Calculated properties

- tetragonal TiTaWAl (space group P4mm): DFT-PBEsol density of electronic states g(E) within roughly 0.4 eV on either side of the Fermi level 0.567 states/eV per atom, highest Γ-point phonon frequency of the simulation cell 331.4 1/cm
- hexagonal HfSe (space group P6_3/mmc), same cell size and shape as TiSe: DFT-HSE06 (remark: without LO-TO splitting) highest Γ-point phonon frequency 287 1/cm
- trigonal InAl3SbAs3 (space group P3m1): PET-MAD-S 1.6 (machine-learned potential) (remark: without LO-TO splitting) highest Γ-point phonon frequency 374 1/cm
- cubic silver (space group Fm-3m): DFT (LDA) calculated electronic band gap 0.0 eV; vs measured: band gap = 0 eV (a metal, no gap)
- monoclinic Zn2HfO4 (space group C2/m), under biaxial strain of -0.5% in the (010) plane: DFT-r2SCAN E_strained − E_unstrained 0.462 meV/atom, average in-plane stress (σ_xx + σ_yy)/2 (tensile > 0) -1.163 GPa
- orthorhombic Ti2WMoS2Se6 (space group Pmm2), +2% biaxial strain parallel to (010), zero out-of-plane strain: PBEsol+DMFT highest long-lived on-site d-electron moment in the paramagnetic (PM) phase 0.286 μ_B, highest instantaneous on-site magnetic moment of the d electrons 1.779 μ_B, mass enhancement m*/m 1.103
- cubic ordered W0.625Mo0.375 (space group Im-3m): EAM (force field) atomic volume 16 Å^3/atom
- monoclinic Hf2ZrTiSe8 (space group C2/m): rVV10 (remark: without LO-TO splitting) highest Γ-point phonon frequency 238 1/cm
- monoclinic Na2ScBiS4 (space group P2/m): DFT-r2SCAN E_form -1.5 eV per atom
- tetragonal RaAgSF (space group P4/nmm): DFT-PBEsol single-crystal elastic constant C13 46.48 GPa, single-crystal elastic constant C33 74.91 GPa, single-crystal elastic constant C44 32.54 GPa, ν_VRH 0.308, longitudinal sound velocity v_l (polycrystalline) 3.528 km s⁻¹, speed of sound (shear waves, polycrystal) 1.858 km s⁻¹
- Au2Al (space group Fm-3m): MS2 atomic volume 18 Å^3/atom
- rhombohedral In3GaAlP5 (space group R3m): PET-OMAD-S (machine-learned potential) (remark: without LO-TO splitting) highest Γ-point phonon frequency 430 1/cm
- NaBa2CsCl6 (space group R3): DFT-r2SCAN lowest zone-center optical phonon frequency (negative if imaginary) 42.13 1/cm, mean electronic dielectric constant ε_∞ 2.418, n_∞ (orientational average) 1.555, signed birefringence (n_ε − n_ω) -0.010
- monoclinic ordered In2Se2.5S0.5 (space group Cm), uniaxial strain ∥ [010]: -2.4%: r2SCAN+D3(BJ) lattice parameter a 19.04 Å, unit-cell edge length b 3.815 Å, c-axis lattice parameter 6.977 Å, crystal density 5.843 g cm⁻³, mean nearest-neighbour distance 2.613 Å, minimum first-shell coordination distance d_min of Se 2.616 Å
- trigonal TaNbMo2C2 (space group P3m1): DFT (LDA) (remark: doubtful: it includes the strain energy of another functional's geometry) E_form -0.4 eV per atom
- Cu2HgSiS4 (space group Pc), +4.5% shear strain between [001] and [010]: DFT-r2SCAN lowest zone-center optical phonon frequency (negative if imaginary) 38.34 1/cm